Simulation summary

InGa3O6 (R3) was studied in GFN1-xTB (tight binding), where its volume equals 11 Å³ per atom.
Within GGA-PBEsol, HfZrGe$_{4}$Si$_{2}$O$_{16}$ (No. 12) is found to have a volume of 10 Å³ per atom.
Within PBE+U, KGdAsP (No. 19) is found to have a volume of 29 Å³ per atom.
Sb2GaAlN4 (P3m1) was studied in GGA-PBEsol, where its volume equals 14 Å³ per atom.
NaCl-type YS was studied in DFT-LDA, where its volume equals 20 Å³ per atom. Experimentally, it has a volume of 20.65 Å³/atom (diffraction).
Within PBE+U, CuNi3O2F6 (P21/c) is found to have a volume of 11 Å³ per atom.
Cd4Hg2SeTe5 (P3m1) (+1.2% biaxial strain in the (0001) plane) was studied in MACE-MPA-0 (machine-learned potential), where its volume equals 36 Å³ per atom.
Within GGA-PBE, HfVTiN3 (P3m1) is found to have a volume of 10 Å³ per atom.
InSb$_{2}$AlN$_{4}$ (No. 115) was studied in r²SCAN, where its volume equals 16 Å³ per atom.
Within BLYP, Ru (Fm-3m) is found to have a volume of 15 Å³ per atom. In the lab, Ru (P63/mmc) shows a volume of 13.57 Å³/atom (diffraction).
Within GGA-PBE, double perovskite Sr$_{2}$GaTaO$_{6}$ (No. 225) is found to have a volume of 13 Å³ per atom. In experiments on Sr2GaTaO6 (I4/m), the volume is 12.27 Å³/atom (298 K, diffraction).
Within PBE+D3(BJ), MgSn$_{3}$Zn$_{2}$O$_{6}$ (No. 6) (-1% equibiaxial strain in (001)) is found to have a volume of 15 Å³ per atom.
GaAlAsSb (R3m) (+1% biaxial strain in the (10-10) plane) was studied in GGA-PBE, where its volume equals 27 Å³ per atom.
Within GGA-PBE, TaMo2CuAl7 (Cm) is found to have a volume of 15 Å³ per atom.
3R-CuAlO$_{2}$ was studied in r²SCAN, where its volume equals 10 Å³ per atom. When it is measured, the volume is 10.04 Å³/atom (diffraction).
Within MACE-MPA-0 (machine-learned potential), low-temperature monoclinic BaBiO3 (P21/c) is found to have a volume of 17 Å³ per atom. Measurements on it find a volume of 16.36 Å³/atom (diffraction).
2H-WS$_{2}$ (No. 194) was studied in rev-vdW-DF2, where its volume equals 18 Å³ per atom. In experiments on it, the volume is 17.68 Å³/atom (diffraction).
Ge$_{5}$Si$_{3}$ (No. 8) (uniaxial strain ∥ [010]: -3%) was studied in GFN1-xTB (tight binding), where its volume equals 23 Å³ per atom.
VReIr$_{6}$ (No. 187) (-0.75% equibiaxial strain in (10$\bar{1}$0)) was studied in GGA-PBE, where its volume equals 14 Å³ per atom.
Within PBE+U, Mn$_{4}$Sn$_{4}$O$_{13}$ (No. 216) is found to have a volume of 12 Å³ per atom.
FeNi (P-6m2) was studied in PET-OMat-S (machine-learned potential), where its volume equals 11 Å³ per atom. As measured, FeNi (P4/mmm) has a volume of 11.49 Å³/atom (diffraction).
ZrSnSSe$_{3}$ (No. 156) (+2.4% equibiaxial strain in (0001)) was studied in rev-vdW-DF2, where its volume equals 26 Å³ per atom.
B4 ZnO was studied in Tersoff (force field), where its volume equals 12 Å³ per atom. Experiment gives it a volume of 11.90 Å³/atom (293 K, diffraction).
Mg$_{3}$Cd$_{2}$O$_{5}$ (No. 71) (+2% equibiaxial strain in (001)) was studied in GGA-PBEsol, where its volume equals 11 Å³ per atom.
Sc$_{4}$InN$_{5}$ (No. 71) (uniaxial strain ∥ [001]: +2.4%) was studied in GGA-PBEsol, where its volume equals 12 Å³ per atom.
Within SevenNet-l3i5 (machine-learned potential), C36 TiCo$_{2}$ (uniaxial strain ∥ [0001]: -2%) is found to have a volume of 12 Å³ per atom. Experimentally, unstrained TiCo2 (Fd-3m) has a volume of 12.55 Å³/atom (diffraction).
Ge$_{3}$Hf$_{3}$N$_{8}$ (No. 146) was studied in GGA-PBEsol, where its volume equals 13 Å³ per atom.
Within GGA-PBE, Ge5STe4 (Cm) (+2.4% biaxial strain in the (001) plane) is found to have a volume of 28 Å³ per atom.
Within GGA-PBE, AlB2-type TiB$_{2}$ (No. 191) (pressure: 8 GPa) is found to have a volume of 8 Å³ per atom. In experiments on TiB2 (P6/mmm) at ambient pressure, the volume is 8.59 Å³/atom (diffraction).
fluorite-type Al$_{2}$Pt (No. 225) was studied in r²SCAN, where its volume equals 17 Å³ per atom. Experiment gives it a volume of 17.20 Å³/atom (diffraction).
LiSbSe$_{2}$ (No. 67) was studied in r²SCAN, where its volume equals 23 Å³ per atom.
In$_{2}$B$_{3}$N$_{3}$P$_{2}$ (No. 8) was studied in GGA-PBE, where its volume equals 12 Å³ per atom.